Simulation summary

compound & space group & method & remark & formation enthalpy [eV per atom] & experimental value \\
\hline
Ba$_{2}$La$_{4}$S$_{5}$O$_{3}$ & #8 & r2SCAN+D4 & doubtful: it includes the strain energy of another functional's geometry & -2.83 & - \\
ZrW$_{2}$AlC$_{2}$ & #194 & BEEF-vdW & - & -0.35 & - \\
TiZnAl$_{2}$ & #139 & BEEF-vdW & - & -0.24 & TiZnAl2 (alloy, Pm-3m): formation enthalpy = -140 kJ/mol (300 K, direct drop calorimetry) \\
PtAl4Si & P4/mmm & AM05 & - & -0.43 & - \\
half-Heusler TiPdSn & F-43m & PBEsol & - & -0.63 & - \\
K$_{2}$InScS$_{4}$ & #164 & LAK & - & -1.64 & - \\
TiPdSi & #189 & LDA & doubtful: it includes the strain energy of another functional's geometry & -0.88 & - \\
AGS & #156 & RPA@r2SCAN & - & -0.58 & AgGaS2 (I-42d): formation enthalpy = -302.8 kJ/mol, or -0.7846 eV/atom (298 K, EMF) \\
Ta$_{2}$NbSe$_{6}$H$_{3}$ & #8 & r2SCAN+D3(BJ) & - & -0.87 & - \\
Ti$_{3}$Ta$_{2}$Zn & #65 & WC & doubtful: it includes the strain energy of another functional's geometry & 0.00 & - \\
InScB$_{2}$P$_{4}$ & #121 & RPA@r2SCAN & - & -0.23 & - \\
BeZn2SeTeS & Cm & r2SCAN & - & -0.76 & - \\
SrAgI$_{6}$ & #2 & PBEsol & - & -0.88 & - \\
SrMgZn2 & R-3m & r2SCAN+SOC & - & -0.17 & - \\
Sr$_{2}$CdBi$_{2}$ & #36 & LDA & doubtful: it includes the strain energy of another functional's geometry & -0.76 & - \\
ScZrRuZn & #216 & HSE06 & doubtful: it includes the strain energy of another functional's geometry & -0.54 & - \\
Ni2Au & I4/mmm & OFR2 & - & 0.11 & - \\
InGaTe & #156 & r2SCAN & - & -0.18 & - \\
TiRuRhSn & F-43m & HSE06 & doubtful: it includes the strain energy of another functional's geometry & -0.78 & - \\
AgCd$_{2}$InS$_{4}$ & #121 & SevenNet-l3i5+D3(BJ) (machine-learned potential) & - & -0.59 & - \\
ordered BeAs$_{0.5}$P$_{3.5}$ & #1 & PBEsol & - & -0.12 & - \\
CsSiSe$_{3}$ & #2 & r2SCAN-L & - & -0.81 & - \\
Rb2NaAsF6 & Fm-3m & r2SCAN & - & -2.70 & - \\
ordered Hg$_{0.25}$Zn$_{0.75}$Se$_{0.5}$Te$_{0.5}$ & #6 & HSE06 & - & -0.61 & - \\